Computed values

1. Cd2SnGeAs4 in Ama2: HSE06 theoretical band gap 0.0 eV
2. cubic CsPbCl3, ε_biax = -0.5% in the (001) plane: r2SCAN strain energy Es 0.525 meV/atom, direction-averaged in-plane stress σip (positive for tension) -0.333 GPa
3. MnPt7 in I4/mmm: PBEsol+DMFT largest local d moment surviving at long times in the paramagnet 4.035 μB, largest instantaneous d-shell moment m_inst 4.131 μB
4. monoclinic Pb2STe in C2/m: r²SCAN+rVV10 theoretical direct gap Eg,dir 0.878 eV
5. cubic RuCuPtAl in F-43m: r2SCAN (remark: doubtful) net spin moment 0.3 μB per atom
6. monoclinic C14H24Si2 in C2/m, under 0.5 GPa: rVV10 (remark: doubtful) hole conductivity effective mass (directional harmonic mean) 2.543 mₑ
7. tetragonal MgTe in P42/mnm, uniaxial strain ε = -1% along [100]: RS-DDH theoretical band gap 3.6 eV; vs lab value: unstrained MgTe (F-43m): band gap = 3.67 eV (2 K)
8. Pt2Ni3Si4 in P3m1: PET-OMat-S (machine-learned potential) G_VRH 19.72 GPa, isotropic Young's modulus in the Voigt–Reuss–Hill (VRH) scheme 56.64 GPa, single-crystal elastic constant C11 168.7 GPa, single-crystal elastic constant C12 142.2 GPa, single-crystal elastic constant C13 131.8 GPa, single-crystal elastic constant C33 184.3 GPa
9. monoclinic C4H7BrINS2 in Cc: HSE06+D3 theoretical band gap 3.7 eV
10. Co3PtCu in R3m, at 10 GPa: PBEsol+DMFT largest local d moment surviving at long times in the paramagnet 1.137 μB, largest instantaneous d-shell moment m_inst 1.717 μB, quasiparticle mass enhancement 2.589
11. tetragonal NaMg2InSe4 in I-42m: PBEsol length of lattice vector a 6.251 Å, c 11.49 Å, ρ 3.715 g/cm3, mean NN distance 2.612 Å
12. FePd3Au in Cmcm, on the lattice of FePd3Cu: r2SCAN mean NN distance 2.634 Å, average nearest-neighbor distance at the 12-coordinate Au site 2.691 Å